crystal & symmetry & system & lab value & method & result \\
\hline
3C-silicon carbide & - & - & volume 10.35 Å³/atom (diffraction) & MEAM (force field) & volume per atom 10.4 Å3/atom \\
tetragonal Sn$_2$GeSiO$_8$ & I$\bar{4}$, no. 82 & - & - & HSE06@PBE & calculated VBM–CBM gap 2.98 eV \\
Sn2SiGeS4Se4 & C2 & - & - & PET-OMAD-S (machine-learned potential) & volume per atom 26.7 Å3/atom \\
NbTe$_{4}$W & - & isolated sheet, +2% uniaxial strain along the shortest lattice vector & - & revPBE & WF 4.81 eV \\
sulvanite-type copper tantalum sulfide & - & - & optical gap 2.7 eV (at an unstated temperature, by optical absorption) & HSE06 & calculated VBM–CBM gap 2.98 eV \\
tetragonal CaLiSb & P4/nmm, no. 129 & - & - & PBEsol & volume per atom 24.4 Å3/atom \\
tetragonal LaAsO$_4$ (lanthanum arsenate) & I4$_1$/amd, no. 141 & pressure: 4 GPa & - & PBE+D3(BJ) & volume per atom 14.8 Å3/atom \\
orthorhombic CdCl$_2$ (cadmium chloride) & Pnnm, no. 58 & - & CdCl2 (R-3m): refractive index 1.714 (at 589 nm, least principal value) & PBEsol & lowest Γ-point phonon frequency excluding acoustic modes (imaginary reported as negative) 53.24 cm⁻¹; average high-frequency dielectric constant 3.890; mean long-wavelength refractive index 1.972 \\